Computed values

- Ba2BiTaO6 (Pmm2): r2SCAN (remark: doubtful) orientationally averaged effective hole mass (harmonic average) 1.059 m0
- Li2CdSiTe4 (I-4), +2.25% shear strain between [100] and [001]: PW91 calculated min. direct gap 1.718 eV
- NbSiC2 (P3m1): RPBE (remark: doubtful: it includes the strain energy of another functional's geometry) E<sub>f</sub> 0.09 eV per atom
- sodium niobium oxide (R3m): PBE (remark: without LO-TO splitting) highest optical phonon frequency at Γ 617 cm-1
- GeSnSSe (R3m), -1% biaxial strain in the (0001) plane: LDA calculated band gap 0.16 eV
- ordered Na<sub>0.5</sub>Li<sub>0.5</sub>FeF<sub>3</sub> (Amm2), ferromagnetic: vdW-DF-cx net magnetization 0.80 Bohr magnetons per atom
- hexagonal GST-124: rev-vdW-DF2 mean atomic volume 31.1 Å^3/atom
- tsumoite (bismuth monotelluride), biaxially strained by +0.8% in the (0001) plane: PBE+D3(BJ) mean atomic volume 33.9 Å^3/atom; vs measured: unstrained BiTe (P-3m1): volume = 33.89 Å³/atom (diffraction)
- PtPdNi<sub>2</sub> (R3m): EAM (force field) Voigt–Reuss–Hill shear modulus 58.14 GPa, modulus of elasticity (Hill average) 158.0 GPa, elastic modulus C<sub>11</sub> 283.2 GPa, elastic modulus C<sub>12</sub> 153.8 GPa, elastic modulus C<sub>13</sub> 130.7 GPa, elastic modulus C<sub>33</sub> 286.5 GPa
- Cs<sub>2</sub>LiInCl<sub>6</sub> (P4/mmm), biaxially strained by +1.6% in the (001) plane: PBEsol relative change in the (001) interplanar spacing -1.385 %
- epsilon-iron monosilicide, biaxially strained by +1.6% in the (001) plane: SevenNet-l3i5 (machine-learned potential) minimum optical phonon frequency ω<sub>min</sub> at the Γ point (imaginary modes negative) 139.2 cm-1
- In2AlAs3 (P3m1), -1.2% uniaxial strain along [11-20]: PBEsol strain energy per atom 1.080 meV per atom, uniaxial stress (tension positive) -1.010 GPa
- ordered AlP<sub>0.2</sub>As<sub>0.2</sub>Sb<sub>0.6</sub> (R3m): PET-OMat-S (machine-learned potential) Voigt–Reuss–Hill shear modulus 31.55 GPa, modulus of elasticity (Hill average) 79.63 GPa, elastic modulus C<sub>11</sub> 101.6 GPa, elastic modulus C<sub>12</sub> 34.80 GPa, elastic modulus C<sub>13</sub> 28.38 GPa, elastic modulus C<sub>33</sub> 115.9 GPa
- SnS<sub>2</sub>O<sub>6</sub> (Pa-3): MACE-MPA-0 (machine-learned potential) polycrystalline P-wave velocity 5.316 km/s, v<sub>t</sub> (polycrystal) 2.803 km/s, Debye temperature from elastic constants 373.8 K
- Zr<sub>2</sub>N<sub>2</sub>O (C2/m): SevenNet-l3i5 (machine-learned potential) mean atomic volume 12.5 Å^3/atom
- ZrSiC<sub>2</sub> (P3m1): r2SCAN orientationally averaged effective hole mass (harmonic average) 2.729 m0
- SrPbHf<sub>2</sub>O<sub>6</sub> (I-42m): SevenNet-0 (machine-learned potential) E<sub>f</sub> -3.02 eV per atom
- ordered Ga<sub>0.5</sub>Al<sub>0.5</sub>P<sub>0.5</sub>As<sub>0.5</sub> (R3m): PBEsol+D3 E<sub>f</sub> -0.41 eV per atom
- HfNbCr2Mo4 (#123), fixed HfNbW2Mo4 cell: AM05 (remark: doubtful: the average over energy may be far from the value at the Fermi level itself, and can even change the other way) electronic density of states near the Fermi level (within about 0.2 eV) 0.753 states/eV per atom
- ordered AlP<sub>0.75</sub>Sb<sub>0.25</sub> (Amm2): MACE-MPA-0 (machine-learned potential) Debye temperature from elastic constants 420.9 K
- ordered MoSe<sub>0.25</sub>S<sub>1.75</sub> (Cm), (001)-plane biaxial strain: +2.25%, cell clamped out of plane: PBE+D3(BJ) mean nearest-neighbour distance 2.410 Å, minimum distance from Se to its nearest neighbors 2.525 Å, longest Se–X distance (X = first-shell neighbor) 2.534 Å
- B20 manganese silicide: r2SCAN+rVV10 calculated band gap 0.00 eV; vs measured: band gap = 0 eV (a metal, no gap)
- Mn<sub>2</sub>AuNiSb<sub>2</sub> (P-62m): PBEsol ρ 9.453 g cm⁻³, mean nearest-neighbour distance 2.633 Å, length of lattice vector a 6.872 Å, c 7.848 Å, mean bond length between the Au site and its 12 nearest neighbours 2.998 Å
- Re2 S3 Se1 (P3m1): MS2 (remark: doubtful: it includes the strain energy of another functional's geometry) E<sub>f</sub> -0.18 eV per atom